DFT results

| Formula | Space group | System | measured | Theory | Remark | Result |
|---|---|---|---|---|---|---|
| MgSnS2 | P4mm, No. 99 | - | - | rev-vdW-DF2 | doubtful | cell length c 4.070 Å |
| La2Co3Cu3 | Pmmm, No. 47 | - | - | RPBE | doubtful: it includes the strain energy of another functional's geometry | enthalpy of formation 0.39 eV/atom |
| 24R-SiC | R3m | +2.4% biaxial strain in the (0001) plane, other dimensions held | unstrained SiC (3C, F-43m): smallest direct gap = 6.0 eV (298 K) | PBE | - | theoretical smallest direct gap 2.800 eV |
| HfTeF2 | P4/mmm, No. 123 | biaxially strained by +2% in the (001) plane | - | TPSS | - | atomic volume 24.6 A^3/atom |
| AgGaSn | I4mm, No. 107 | biaxially strained by +2% in the (001) plane | - | r2SCAN | doubtful | mean magnitude of the group velocity on the Fermi surface 11.64 10⁵ m/s |
| TaMo7 | C2/m | - | - | r2SCAN | - | density of states within about 0.2 eV of the Fermi energy 0.509 states/eV per atom |
| MnFePt | P3m1 | on the lattice of MnFeNi | - | PBE | - | density of states within about 0.2 eV of the Fermi energy 1.129 states/eV per atom; mean magnitude of the group velocity on the Fermi surface 3.549 10⁵ m/s |
| Li2TaVSe6 | R3, No. 146 | - | - | PET-OMAD-S (machine-learned potential) | - | arithmetic mean of the Voigt and Reuss shear moduli 16.12 GPa; modulus of elasticity (Hill average) 43.09 GPa; elastic stiffness coefficient c11 70.83 GPa; elastic stiffness coefficient c12 25.81 GPa; elastic stiffness coefficient c13 32.09 GPa; elastic stiffness coefficient c33 73.71 GPa |
| BaPd2Sb2 | P4/mmm, No. 123 | +2% biaxial strain in (001), no Poisson relaxation | - | PBEsol | - | density of states within about 0.2 eV of the Fermi energy 0.378 states/eV per atom; strain energy 9.010 meV per atom; avg. in-plane stress (+ = tension) 2.893 GPa |
| SnSiO4 | P21 | at 1.5 GPa | - | PBE | - | longest Si bond length in the first coordination shell 1.645 Å; ΔV/V0 -12.14 % |
| trigonal LiNbO3 | - | - | volume = 10.62 Å³/atom (293 K, diffraction) | LDA | - | atomic volume 10.2 A^3/atom |
| Hg2ZnTe3 | C2, No. 5 | +0.5% uniaxial deformation along [001] | - | PBEsol | - | atomic volume 28.5 A^3/atom |